DFT results

crystal, symmetry, system, experiment, theory, remark, result
ZrCl4, "P2/c, #13", -, volume = 27.82 Å³/atom (diffraction), DFT (LDA), -, volume 24.8 Å³/atom
BiP, "R3m, #160", -, -, DFT (PBEsol), -, density 8.037 g/cm³; mean distance to the nearest neighbour 2.742 Å; lattice constant a 4.065 Å; lattice constant c 10.39 Å; mean distance from the P site to its 6 nearest neighbours 2.928 Å
Ga3Te2Se, -, "sheet, +3% biaxial strain in its plane", -, DFT (LDA), doubtful, electron affinity 4.10 eV
ZnO, "P63mc, #186", -, "ZnO (hexagonal, point group 6mm, P63mc): longitudinal speed of sound = 6400 m/s (single crystal, extensional mode); ZnO (wurtzite, P63mc): Poisson's ratio = 0.356 (Voigt average from measured single-crystal stiffnesses), transverse speed of sound = 2945 m/s", DFT (PBE), -, elastic constant C13 87.76 GPa; elastic constant C33 211.2 GPa; elastic constant C44 35.83 GPa; Poisson's ratio (Hill average) 0.355; longitudinal speed of sound in a polycrystal 5.793 km/s; transverse speed of sound in a polycrystal 2.743 km/s
Ga2AlInAs2Sb2, "Pm, #6", -, -, DFT (LDA), -, volume 26.3 Å³/atom
InGaAlP3, Cm, -, -, DFT (PBEsol), -, hole mass (harmonic mean over directions) 0.254 m_e; shear modulus (Hill average) 42.52 GPa; Young's modulus (Hill average) 108.2 GPa; Poisson's ratio (Hill average) 0.272; Vickers hardness (empirical estimate) 6.421 GPa
ordered Ge0.8Si0.2, "Imma, #74", (001) plane strained biaxially by -3%, -, PET-OMat-S (machine-learned potential), -, "energy relative to the unstrained cell 16.45 meV/atom; mean in-plane stress, positive in tension -3.956 GPa"
MoTaN2, "P-6m2, #187", -, -, MACE-MPA-0 (machine-learned potential), -, bulk modulus 380 GPa
HfGeSi4N8, "I-4, #82", -, -, HSE06@PBE, -, calculated smallest direct gap 3.892 eV
LuYCl6, -, "freestanding sheet, under an in-plane biaxial strain of +1.5%", -, DFT (r2SCAN), -, ionization energy 8.73 eV
ZrS2, -, "freestanding sheet, +1.2% in-plane uniaxial strain perpendicular to the shortest lattice vector", -, HSE06@PBE, -, calculated band gap 2.11 eV
trigonal Cr2NaK3O8, -, "-3% [0001] uniaxial strain, lateral dimensions fixed", -, SevenNet-l3i5 (machine-learned potential), -, "energy relative to the unstrained cell 3.351 meV/atom; uniaxial stress, positive in tension -2.262 GPa"